## Ba2LaNbO6 in C2/m, Ag substituting for Nb, 1 in 4
revPBE0 results
remark: doubtful
computed largest eigenvalue gap in the neighborhood of the Fermi level: 2.676 eV

## Mg5ZnO6 in P4/mmm, no. 123, aluminum dopant on a zinc site (Al_Zn), site fraction 1/4
HSE06 results
computed largest eigenvalue gap in the neighborhood of the Fermi level: 4.057 eV
computed energy gap between occupied and unoccupied states: 0.000 eV

## Pb3ZnSTe3 in Amm2, no. 38, bromine dopant on a sulfur site (Br_S), site fraction 1/4
HSE06 results
computed largest eigenvalue gap in the neighborhood of the Fermi level: 1.314 eV
computed energy gap between occupied and unoccupied states: 0.000 eV

## HfSeH2 in R-3m, no. 166, neutral lithium interstitial (Li_i), supercell of 32 atoms
r2SCAN+D3(BJ) results
computed largest eigenvalue gap in the neighborhood of the Fermi level: 0.974 eV
computed energy gap between occupied and unoccupied states: 0.000 eV

## H4FeNBr3 in P63, no. 173, phosphorus dopant on a nitrogen site (P_N), site fraction 1/4
HSE06 results
remark: doubtful
computed largest eigenvalue gap in the neighborhood of the Fermi level: 2.753 eV

## HgAlSCl in P3m1, In substituting for Hg, 1 in 9
HSE06+D3(BJ) results
computed largest eigenvalue gap in the neighborhood of the Fermi level: 1.606 eV
computed energy gap between occupied and unoccupied states: 0.000 eV

## Y6ScInN8 in P2/m, P substituting for N (site 3 of 4), 1 in 16
HSE06 results
computed largest eigenvalue gap in the neighborhood of the Fermi level: 1.333 eV
computed energy gap between occupied and unoccupied states: 1.333 eV

## Pb3Bi2S6 in C2/m, no. 12, aluminum dopant on a lead site (Al_Pb) (site 3 of 3), Al doping level: 8.33%
PBEsol results
computed largest eigenvalue gap in the neighborhood of the Fermi level: 0.615 eV
computed energy gap between occupied and unoccupied states: 0.000 eV

## silver indium telluride (AgInTe2) in Pna21, no. 33, lead dopant on an indium site (Pb_In), site fraction 1/8
PBEsol results
remark: doubtful: the moment doesn't fit the electron count, so bands are partly filled on this k-mesh
computed largest eigenvalue gap in the neighborhood of the Fermi level: 0.246 eV
computed energy gap between occupied and unoccupied states: 0.000 eV
experiment: undoped AgInTe2 (chalcopyrite, I-42d): band gap 0.95 eV (thermal gap at 0 K)

## Ga2Al2N3P in Cmm2
HSE06 results
computed largest eigenvalue gap in the neighborhood of the Fermi level: 0.833 eV
computed energy gap between occupied and unoccupied states: 0.833 eV

## Na2ThF6 in P321, neutral H interstitial, 27-atom cell
HSE06 results
computed largest eigenvalue gap in the neighborhood of the Fermi level: 8.336 eV
computed energy gap between occupied and unoccupied states: 0.588 eV
M_tot per cell: 1 μ_B
largest on-site spin moment: 0.346 μ_B

## orthorhombic magnesium germanium nitride, iridium dopant on a germanium site (Ir_Ge), site fraction 1/8
r2SCAN50 results
remark: doubtful
computed largest eigenvalue gap in the neighborhood of the Fermi level: 4.492 eV
experiment: MgGeN2 (Pna21): band gap 4.28 eV (film, optical transmittance)

## hexagonal molybdenum ditelluride
HSE06 results
computed largest eigenvalue gap in the neighborhood of the Fermi level: 1.183 eV
computed energy gap between occupied and unoccupied states: 1.183 eV
experiment: band gap 0.88 eV (2H, 300 K, infrared measurement at ambient conditions)

## InGaAsSb in P3m1, no. 156
HSE06 results
computed largest eigenvalue gap in the neighborhood of the Fermi level: 0.393 eV
computed energy gap between occupied and unoccupied states: 0.393 eV

## Y3Sc4N7 in R-3m, no. 166, neutral yttrium antisite on the scandium site (Y_Sc) (site 1 of 2), supercell of 42 atoms
r2SCAN results
computed largest eigenvalue gap in the neighborhood of the Fermi level: 0.340 eV
computed energy gap between occupied and unoccupied states: 0.340 eV

## LiCa4B3N6 in Im-3m, no. 229, antimony dopant on a calcium site (Sb_Ca), Sb doping level: 12.5%
PBEsol results
remark: doubtful
computed largest eigenvalue gap in the neighborhood of the Fermi level: 2.040 eV

## Cd4Hg3ZnS8 in Pm, no. 6, indium dopant on a mercury site (In_Hg) (site 3 of 3), In doping level: 16.7%
PBEsol results
computed largest eigenvalue gap in the neighborhood of the Fermi level: 0.394 eV
computed energy gap between occupied and unoccupied states: 0.000 eV

## Ti3SiO8 in Cm, no. 8, neutral vacancy on the oxygen sublattice (V_O) (site 6 of 8), supercell of 36 atoms
vdW-DF-C09 results
computed largest eigenvalue gap in the neighborhood of the Fermi level: 2.752 eV
computed energy gap between occupied and unoccupied states: 0.000 eV

## MgZn3STe3 in Amm2, neutral S-on-Te antisite (next to 1 Mg and 3 Zn), 32-atom cell
r2SCAN results
computed largest eigenvalue gap in the neighborhood of the Fermi level: 0.944 eV
computed energy gap between occupied and unoccupied states: 0.944 eV

## Mg2CdTe3 in Cc, no. 9
RS-DDH results
computed largest eigenvalue gap in the neighborhood of the Fermi level: 2.914 eV
computed energy gap between occupied and unoccupied states: 2.914 eV

## NiC2N2S2 in C2/m, no. 12, neutral carbon interstitial (C_i), supercell of 42 atoms
DD-r2SCANH results
computed largest eigenvalue gap in the neighborhood of the Fermi level: 1.806 eV
computed energy gap between occupied and unoccupied states: 1.806 eV
M_tot per cell: 10 μ_B
largest on-site spin moment: 1.575 μ_B
experiment: undoped NiC2N2S2 (C2/m): band gap 2.5 eV (powder, diffuse reflectance)

## Li2MgCoF6 in R3, neutral F vacancy (site 1 of 2), 40-atom cell
HSE06 results
remark: doubtful: the result may owe much to the strain of another method's geometry
computed largest eigenvalue gap in the neighborhood of the Fermi level: 1.321 eV
computed energy gap between occupied and unoccupied states: 0.771 eV

## Cd2Hg2STe3 in Pmm2, no. 25, neutral vacancy on the tellurium sublattice (V_Te) (site 2 of 3), supercell of 32 atoms
BEEF-vdW results
computed largest eigenvalue gap in the neighborhood of the Fermi level: 0.749 eV
computed energy gap between occupied and unoccupied states: 0.749 eV

## MgCd4S3Se2 in P1, neutral Cd vacancy (site 3 of 4), 30-atom cell
r2SCAN+D3(BJ) results
computed largest eigenvalue gap in the neighborhood of the Fermi level: 1.382 eV
computed energy gap between occupied and unoccupied states: 0.000 eV

## Rb2CoI4 in P21/m, no. 11, neutral iodine interstitial (I_i), supercell of 28 atoms
HSE06 results
remark: doubtful
computed largest eigenvalue gap in the neighborhood of the Fermi level: 1.773 eV

## RbLaSiC4N8 in I-4, neutral C vacancy, 30-atom cell
PBEsol results
remark: doubtful
computed largest eigenvalue gap in the neighborhood of the Fermi level: 1.747 eV

## K2NaMnCl6 in I4/m, no. 87, barium dopant on a potassium site (Ba_K), site fraction 1/6
HSE06 results
computed largest eigenvalue gap in the neighborhood of the Fermi level: 2.099 eV
computed energy gap between occupied and unoccupied states: 0.000 eV
M_tot per cell: 13 μ_B
largest on-site spin moment: 4.284 μ_B

## tetragonal PbTiO3 in P4mm
DD-RSH-CAM results
computed largest eigenvalue gap in the neighborhood of the Fermi level: 4.044 eV
computed energy gap between occupied and unoccupied states: 4.044 eV

## Cs2Li3Br5 in C2/m
CAM-B3LYP results
computed largest eigenvalue gap in the neighborhood of the Fermi level: 8.449 eV
computed energy gap between occupied and unoccupied states: 8.449 eV

## Ge6SSeTe4 in P3m1, Cl substituting for S, 1 in 4
MS2 results
computed largest eigenvalue gap in the neighborhood of the Fermi level: 0.405 eV
computed energy gap between occupied and unoccupied states: 0.000 eV

## Ba2LaTaO6 in R-3, Fe substituting for Ta, 1 in 4
HSE06 results
computed largest eigenvalue gap in the neighborhood of the Fermi level: 2.301 eV
computed energy gap between occupied and unoccupied states: 2.301 eV
M_tot per cell: 3 μ_B
largest on-site spin moment: 2.932 μ_B

## BaCrS2 in P4/nmm, no. 129, aluminum dopant on a chromium site (Al_Cr), site fraction 1/8
HSE06 results
computed largest eigenvalue gap in the neighborhood of the Fermi level: 0.652 eV
computed energy gap between occupied and unoccupied states: 0.000 eV
M_tot per cell: 3 μ_B
largest on-site spin moment: 3.768 μ_B